DFT results

Task: estimate the CHGNet 0.3.0 (machine-learned potential) result for LaSb2 (Cmcm) (+1% biaxial strain in the (001) plane) (remark: doubtful: it relaxed to a cell whose proportions differ from the given one's by over 8%).
Answer: volume 30.5 Å³/atom

Task: estimate the SevenNet-l3i5 (machine-learned potential) result for Li$_4$SnS$_3$O (#36).
Answer: volume 17.7 Å³/atom

Q: What does GGA-PBE give for Pd2Ge (P63/mmc) (at 10 GPa)?
A: The volume is 14.5 Å³/atom.

Task: estimate the PET-OMat-S (machine-learned potential) result for Co$_3$Cu$_3$Sn$_2$ (#160).
Answer: volume 13.7 Å³/atom

Q: What does r2SCAN+D3(BJ) give for SnGe3O8 (Cmmm) (-1.5% uniaxial strain along [001])?
A: The volume is 9.9 Å³/atom.

Task: estimate the GGA-PBE result for In$_2$GaAl$_4$P$_7$ (#44) (biaxial ε$_∥$ = -1%, (001) plane).
Answer: volume 22.1 Å³/atom

Task: estimate the PET-OMat-S (machine-learned potential) result for FeNi$_9$ (#187).
Answer: volume 10.9 Å³/atom

Q: What does GGA-PBEsol give for ordered Ga$_{0.75}$Al$_{0.25}$P$_{0.75}$As$_{0.25}$ (#8) (uniaxial [010] strain of +3%)?
A: The volume is 21.1 Å³/atom.

Q: What does r²SCAN give for BiOF (#57)?
A: The volume is 14.7 Å³/atom.
In experiments on BiOF (P4/nmm), the volume is 14.66 Å³/atom (diffraction).

Task: estimate the AM05 result for ordered Hf$_{0.5}$Zr$_{0.5}$O$_2$ (#7) (uniaxial [010] strain of -1%).
Answer: volume 11.0 Å³/atom

Q: What does CHGNet 0.3.0 (machine-learned potential) give for BaSb$_2$O$_6$ (#162)?
A: The volume is 16.2 Å³/atom.
As measured, it has a volume of 15.59 Å³/atom (294 K, diffraction).

Q: What does PET-OMat-S (machine-learned potential) give for Ge$_3$S$_2$Se (#10)?
A: The volume is 21.0 Å³/atom.

Task: estimate the GGA-PBE result for ScPd$_4$AuZn$_2$ (#166).
Answer: volume 15.9 Å³/atom

Q: What does MS2 give for GaAlP2 (P-4m2)?
A: The volume is 20.3 Å³/atom.

Task: estimate the LDA result for PtGe (#216) (under 4 GPa pressure).
Answer: volume 20.2 Å³/atom
Measurements on PtGe (Pnma) at ambient pressure find a volume of 16.14 Å³/atom (diffraction).

Q: What does GFN1-xTB (tight binding) give for ordered PbS$_{0.2}$Se$_{0.2}$Te$_{0.6}$ (#107) (uniaxial [001] strain of +0.8%)?
A: The volume is 28.3 Å³/atom.